Simulation summary

OsTe2 (space group Pa-3) by r²SCAN0 -> calculated direct band gap 1.47 eV
Na2Te (space group Fm-3m) by B3LYP -> calculated direct band gap 3.23 eV
LaCuOTe (space group P4/nmm) by DFT-HSE06 -> calculated direct band gap 2.29 eV; vs experiment: band gap = 2.4 eV (powder, optical measurement)
Ca2Mg5Si8O22(OH)2 (space group C2/m) by r²SCAN0 -> calculated direct band gap 8.15 eV